DFT results

compound	symmetry	case	measured	theory	result
FeSi2	Fm-3m	+0.5% biaxial strain in the (111) plane	-	WC	D(E) averaged from about 0.2 eV below to about 0.2 eV above EF 0.865 states/eV per atom; average Fermi velocity 4.082 10⁵ m/s
LaAu2Li2	I4/mmm	-0.8% biaxial strain in the (001) plane	-	r2SCAN+D3(BJ)	D(E) averaged from about 0.2 eV below to about 0.2 eV above EF 0.457 states/eV per atom
ScPd2Pb	Fm-3m	-	-	AM05	D(E) averaged from about 0.2 eV below to about 0.2 eV above EF 0.478 states/eV per atom; average Fermi velocity 5.344 10⁵ m/s
LuAgPb	P63mc	-	-	DFT-LDA	D(E) averaged from about 0.2 eV below to about 0.2 eV above EF 0.170 states/eV per atom
Co2AlSi2	P-3m1, No. 164	-	-	LAK	D(E) averaged from about 0.2 eV below to about 0.2 eV above EF 0.294 states/eV per atom
FeRh4AuGa2	P4/mmm, No. 123	+3% biaxial strain in the (001) plane, other dimensions held	-	HSE	D(E) averaged from about 0.2 eV below to about 0.2 eV above EF 0.314 states/eV per atom; near-EF spin polarization -18.90 %; largest local spin magnetic moment μ_spin 3.692 μB
BaRhIrSn2	I-4m2, No. 119	+2.4% biaxial strain in the (100) plane	-	mBEEF	D(E) averaged from about 0.2 eV below to about 0.2 eV above EF 0.345 states/eV per atom
Fe2AlB2 MAB phase	-	+1.2% uniaxial strain along [100]	unstrained Fe2AlB2 (Cmmm): ordered moment 1.3 μB (for Fe, 8 K, neutron powder diffraction)	GGA-PBEsol	D(E) averaged from about 0.2 eV below to about 0.2 eV above EF 0.506 states/eV per atom; near-EF spin polarization -10.88 %; largest local spin magnetic moment μ_spin 1.215 μB; E_strain 1.298 meV atom⁻¹; uniaxial stress (tension positive) 4.049 GPa
TaTi2Cr4Mo	Pmmm, No. 47	-	-	optB86b-vdW	D(E) averaged from about 0.2 eV below to about 0.2 eV above EF 1.153 states/eV per atom
HfZr2S2Te4	Cm, No. 8	-2.4% biaxial strain in the (001) plane	-	r2SCAN+D3(BJ)	D(E) averaged from about 0.2 eV below to about 0.2 eV above EF 0.215 states/eV per atom; E_strain 11.02 meV atom⁻¹; average of the two in-plane principal stresses (tension taken as positive) -2.542 GPa
tin monoselenide	P63/mmc, No. 194	-	-	HSE	D(E) averaged from about 0.2 eV below to about 0.2 eV above EF 0.118 states/eV per atom
ordered Ta0.5Nb0.5Pd3	P-6m2, No. 187	+2% biaxial strain in the (11-20) plane	-	r2SCAN+SOC	D(E) averaged from about 0.2 eV below to about 0.2 eV above EF 0.483 states/eV per atom
Ti4C2AsSe	P-6m2, No. 187	-	-	DFT-LDA	D(E) averaged from about 0.2 eV below to about 0.2 eV above EF 0.459 states/eV per atom
Zr6CuSn	Pm-3	+2% uniaxial strain along [111]	-	r²SCAN	D(E) averaged from about 0.2 eV below to about 0.2 eV above EF 0.694 states/eV per atom; E_strain 3.095 meV atom⁻¹; uniaxial stress (tension positive) 2.359 GPa
TiRh2Al5	Cm, No. 8	on the lattice of TiNi2Al5	-	r²SCAN	D(E) averaged from about 0.2 eV below to about 0.2 eV above EF 0.489 states/eV per atom
Mg3TaO4	Cmmm, No. 65	-	-	GGA-PBEsol	D(E) averaged from about 0.2 eV below to about 0.2 eV above EF 0.300 states/eV per atom
V5Ge	Cmmm, No. 65	-0.75% biaxial strain in the (100) plane	-	r²SCAN	D(E) averaged from about 0.2 eV below to about 0.2 eV above EF 0.806 states/eV per atom; E_strain 1.472 meV atom⁻¹; average of the two in-plane principal stresses (tension taken as positive) -2.321 GPa
NaGaHfTe4	Cm, No. 8	-	-	DFT-LDA	D(E) averaged from about 0.2 eV below to about 0.2 eV above EF 0.153 states/eV per atom
Pt2Mo-type VNi2	Immm	+3.6% biaxial strain in the (001) plane	-	GGA-PBEsol	D(E) averaged from about 0.2 eV below to about 0.2 eV above EF 0.959 states/eV per atom; average Fermi velocity 3.211 10⁵ m/s; E_strain 37.34 meV atom⁻¹; average of the two in-plane principal stresses (tension taken as positive) 14.15 GPa
NiAl5	P-3m1	-	-	WC	D(E) averaged from about 0.2 eV below to about 0.2 eV above EF 0.398 states/eV per atom
MoB-type tungsten monoboride	-	-	-	AM05	D(E) averaged from about 0.2 eV below to about 0.2 eV above EF 0.298 states/eV per atom
CaPt2GeSi	P4/nmm	-	-	MS1	D(E) averaged from about 0.2 eV below to about 0.2 eV above EF 0.440 states/eV per atom
1T-palladium diselenide	-	-2.4% uniaxial strain along [0001]	-	HSE12s	D(E) averaged from about 0.2 eV below to about 0.2 eV above EF 0.296 states/eV per atom; average Fermi velocity 5.324 10⁵ m/s
ordered Ba0.5Ca0.5Ta0.5Nb0.5O3	F-43m, No. 216	+1% uniaxial strain along [001]	-	SOGGA	D(E) averaged from about 0.2 eV below to about 0.2 eV above EF 0.250 states/eV per atom; E_strain 1.275 meV atom⁻¹; uniaxial stress (tension positive) 3.309 GPa